Simulation summary

Substitutional cadmium on the indium site (Cd_In) (site 2 of 2) in monoclinic In2B5N7 [#8] (16.7% Cd) was studied in r2SCAN, where its cell parameter a equals 14.22 Å, its b-axis lattice constant equals 2.679 Å, its c equals 6.628 Å, its mean distance between the dopant and its 4 nearest neighbours equals 2.249 Å and its change in average atomic volume equals 0.123 %. In the lab, LaNbO4 (C2/c) shows a volume of 13.95 Å³/atom (diffraction). LaNbO4 [I41/a] was studied in PBEsol, where its atomic volume equals 13.8 A^3/atom. tetragonal LuAu4 [#87] was studied in r2SCAN, where its atomic volume equals 18.5 A^3/atom. A neutral Rh interstitial in Sc2Rh5P2 [P4/mmm] (36-atom cell) was studied in HSE06, where its near-Fermi-level density of states (DOS, window half-width ≈ 0.4 eV) equals 0.303 states/eV per atom. Within OFR2, neutral interstitial indium (In_i) in tetragonal Mg2HfIn [#123] (32-atom cell, from the pure elements) (remark: doubtful: it includes the strain energy of another functional's geometry) is found to have an E_f of 1.95 eV. Within SevenNet-l3i5 (machine-learned potential), Sc4IrCuAuIn [P2/m] is found to have an atomic volume of 19.4 A^3/atom. Cd4S3Se [Pmmm] was studied in SOGGA11, where its atomic volume equals 21.0 A^3/atom. TaNbRu3Co3 [P-4m2] was studied in PBEsol, where its near-Fermi-level density of states (DOS, window half-width ≈ 0.4 eV) equals 1.114 states/eV per atom. Within WC, BaSrCaRuO6 [F-43m] (remark: not the ground state) is found to have a formation energy from the elements of -2.25 eV atom⁻¹. Within PBEsol, the (001) surface of Ir5Al6 [Immm] (19.0 Å film) is found to have a near-Fermi-level density of states (DOS, window half-width ≈ 0.2 eV) of 0.297 states/eV per atom. Within LDA, the (11-20) trigonal La3GeS2 surface [#164] (8.5 Å film) is found to have an electron work function of 3.09 eV. A thin film exposing the (110) face of MgMnRhPt (about 9 Å thick) was studied in PBEsol+DMFT, where its highest long-lived on-site d-electron moment in the paramagnetic (PM) phase equals 4.017 Bohr magnetons and its largest instantaneous d-shell magnetic moment equals 4.106 Bohr magnetons. Within r2SCAN, monoclinic TiNbO4 [#8] (remark: doubtful: the average over energy may be far from the value at the Fermi level itself, and can even change the other way) is found to have a near-Fermi-level density of states (DOS, window half-width ≈ 0.4 eV) of 0.480 states/eV per atom. Within r2SCAN+SOC, the (100) tetragonal Mg5In2Ga surface [#139] (11.1 Å film) is found to have an electron work function of 3.85 eV. Sc3SnN2 [P63/mmc] was studied in r2SCAN, where its near-Fermi-level density of states (DOS, window half-width ≈ 0.4 eV) equals 0.247 states/eV per atom. Within r2SCAN, Ti3V3C5N [P4/mmm] is found to have a cell parameter a of 2.992 Å and a c of 12.64 Å.